First-principles data

With SevenNet-0 (machine-learned potential), we obtain for NbO2 (niobium(IV) oxide) [I4_1/amd] (at 6 GPa) a cell volume per atom of 12 Å³ per atom. In experiments on NbO2 (I41/a) at ambient pressure, the volume is 11.72 Å³/atom (diffraction).